According to r2SCAN meta-GGA, LiErGe (P-62m, no. 189) (remark: without LO-TO splitting) has an ω_max(Γ) of 405 cm^-1. At the r2SCAN meta-GGA level, hexagonal iron germanide (remark: without LO-TO splitting) shows an ω_max(Γ) of 304 cm^-1. In experiments on FeGe (cubic B20, P213), the highest zone-centre phonon is 290 cm⁻¹ (single crystal, far-infrared reflectivity). At the r2SCAN meta-GGA level, SrNiOS (P4/nmm, no. 129) (remark: without LO-TO splitting) shows an ω_max(Γ) of 400 cm^-1. At the r2SCAN+rVV10 level, CsP7 (Pbcm, no. 57) (remark: without LO-TO splitting) shows an ω_max(Γ) of 488 cm^-1. According to PBEsol+U, Li2EuSiO4 (P3_121, no. 152) (remark: without LO-TO splitting) has an ω_max(Γ) of 936 cm^-1. At the r2SCAN meta-GGA level, CaCu2O4 (Pmna, no. 53) (remark: without LO-TO splitting) shows an ω_max(Γ) of 708 cm^-1. According to r2SCAN meta-GGA, La2Ni2In (P4/mbm, no. 127) (remark: without LO-TO splitting) has an ω_max(Γ) of 142 cm^-1. According to r2SCAN+rVV10, AgHg2AlSe4 (I-42m, no. 121) (remark: without LO-TO splitting) has an ω_max(Γ) of 349 cm^-1. At the r2SCAN+U level, FeOSe (P2_1/c, no. 14) (remark: without LO-TO splitting) shows an ω_max(Γ) of 542 cm^-1. According to r2SCAN meta-GGA, RbAg3Se2 (C2/m, no. 12) (remark: without LO-TO splitting) has an ω_max(Γ) of 170 cm^-1. According to r2SCAN meta-GGA, bismuth orthoborate (P2_1/c, no. 14) (remark: without LO-TO splitting) has an ω_max(Γ) of 1271 cm^-1. According to r2SCAN+U, BaNd2NiO5 (Immm, no. 71) (remark: without LO-TO splitting) has an ω_max(Γ) of 696 cm^-1. At the r2SCAN meta-GGA level, La5Si3N9 (Cmce, no. 64) (remark: has imaginary modes; without LO-TO splitting) shows an ω_max(Γ) of 1095 cm^-1. At the r2SCAN+rVV10 level, AgIn5Se8 (P-42m) (remark: without LO-TO splitting) shows an ω_max(Γ) of 235 cm^-1. According to r2SCAN meta-GGA, cubic calcium metatantalate (remark: has imaginary modes; without LO-TO splitting) has an ω_max(Γ) of 963 cm^-1. According to r2SCAN+rVV10, NiPdS4 (C2/c, no. 15) (remark: without LO-TO splitting) has an ω_max(Γ) of 486 cm^-1. At the r2SCAN meta-GGA level, ordered inverse spinel zinc orthotitanate (remark: without LO-TO splitting) shows an ω_max(Γ) of 712 cm^-1. Measurements on Zn2TiO4 (alloy, Fd-3m) find a highest zone-centre phonon of 721 cm⁻¹ (295 K, polarized Raman). According to r2SCAN+U+rVV10, manganese(II) bromide (P-3m1, no. 164) (remark: without LO-TO splitting) has an ω_max(Γ) of 215 cm^-1. At the r2SCAN meta-GGA level, ZrNi2P2 (I4/mmm, no. 139) (remark: without LO-TO splitting) shows an ω_max(Γ) of 446 cm^-1. At the r2SCAN meta-GGA level, SrIrTeO6 (P-31c, no. 163) (remark: without LO-TO splitting) shows an ω_max(Γ) of 693 cm^-1. At the r2SCAN+U level, UMoO5 (Pcca, no. 54) (remark: without LO-TO splitting) shows an ω_max(Γ) of 910 cm^-1. At the r2SCAN meta-GGA level, AgBi(SO4)2 (R-3) (remark: has imaginary modes; without LO-TO splitting) shows an ω_max(Γ) of 1258 cm^-1. According to r2SCAN meta-GGA, TlBa2(OH)7 (C2/c, no. 15) (remark: without LO-TO splitting) has an ω_max(Γ) of 3778 cm^-1. At the r2SCAN meta-GGA level, 8H-silicon carbide (remark: without LO-TO splitting) shows an ω_max(Γ) of 965 cm^-1. In the lab, SiC (3C (zinc blende), F-43m) shows a highest zone-centre phonon of 797.5 cm⁻¹ (292 K, FTIR reflectance).